Simulation summary

| Compound | Space group | Functional | Volume [Å³ per atom] | experiment |
|---|---|---|---|---|
| VMn3O8 | C2/m | PET-OMat-S (machine-learned potential) | 9.9 | - |
| Pb₃ZrHfSnO₉ | Pm, #6 | PET-OMat-S (machine-learned potential) | 14.6 | - |
| LiPO3 | R3m | rev-vdW-DF2 | 15.6 | LiPO3 (P21/c): volume = 11.91 Å³/atom (diffraction) |
| manganese arsenide MnAs | Pnma, #62 | optB88-vdW | 14.4 | - |